Calculated properties

WIr2B3 (R32) by DFT (r2SCAN) -> V/N 11 Å3/atom
Ba2CoRuO6 (C2/m) by r²SCAN+U -> ΔE_f -2.1 eV atom⁻¹
AlBaH3 (#63) by DFT (r2SCAN) -> ΔE_f -0.4 eV atom⁻¹
BaIr2Si2 (I4/mmm) by DFT (r2SCAN) -> ρ_calc 9.35 g cm⁻³, formation energy with respect to competing phases 57 meV/atom, E_coh 6.03 eV atom⁻¹, total DOS at the Fermi energy 0.20 per eV per atom
Ca2ClP (#166) by hybrid DFT (HSE06) -> calculated minimum direct band gap 2.55 eV
Bi2O6TiZn (#6) by r²SCAN+rVV10 -> ρ_calc 7.68 g cm⁻³, formation energy with respect to competing phases 40 meV/atom, E_coh 4.87 eV atom⁻¹
NaTaS2 (P-6m2) by DFT (r2SCAN) -> V/N 18 Å3/atom
F4Li2Mn (#12) by PBE+U -> calculated electronic band gap 4.6 eV
PtYb2 (#70) by DFT-PBE -> ΔE_f -0.8 eV atom⁻¹
Co3PdPtCu (C2) by DFT (r2SCAN) -> calculated electronic band gap 0.0 eV
Ba2O6PbTi (#225) by hybrid DFT (HSE06) -> calculated electronic band gap 3.1 eV
Ag2CrO4 (#227) by r²SCAN+U -> ρ_calc 6.06 g cm⁻³, formation energy with respect to competing phases -54 meV/atom; vs experimental value: Ag2CrO4 (orthorhombic, Pnma): density = 5.625 g/cm³
FeNi2Se2 (#72) by DFT (r2SCAN) -> ΔE_f -0.1 eV atom⁻¹
Cs4Ni2O5 (#12) by DFT (r2SCAN) -> ρ_calc 4.55 g cm⁻³, E_coh 3.66 eV atom⁻¹
CeGa7Ni2 (#63) by DFT (r2SCAN) -> ρ_calc 7.25 g cm⁻³, formation energy with respect to competing phases 44 meV/atom, E_coh 3.76 eV atom⁻¹, total DOS at the Fermi energy 0.40 per eV per atom
CsLaS2 (#194) by r²SCAN+rVV10 -> V/N 32 Å3/atom
Br2Cl2CsRe (#15) by r²SCAN+rVV10 -> V/N 30 Å3/atom
BEuO3 (#4) by DFT (r2SCAN) -> maximum atomic magnetic moment μ_max 5.99 Bohr magnetons, spontaneous magnetization 1.26 T, energy advantage of parallel spin alignment over the best alternative arrangement 2 meV per magnetic atom
F5H3Si2 (#160) by optB86b-vdW -> ΔE_f -2.0 eV atom⁻¹
CaEr6Rh2Po2 (Imm2) by DFT (r2SCAN) (remark: 4f moments left out) -> magnetic moment 0.1 μB per atom
NTi3 (#182) by DFT (r2SCAN) -> ΔE_f -1.1 eV atom⁻¹
NiAs-type SeTi, double counting: fixed, kelvin: 600 by PBEsol+DMFT at 600 K with a fixed double counting -> spectral weight on magnetic ions normalised to the total at the poorer edge of the DMFT energy gap, assigned 0 if there is no gap or a broad band sets it 0.0 %
Br2Fe2O5Sr3 (#139) by DFT (r2SCAN) -> V/N 17 Å3/atom; vs experimental value: volume = 16.56 Å³/atom (diffraction)
Ba3O9Sc2Y2 (#148) by DFT-PBE -> magnetic moment 0.0 μB per atom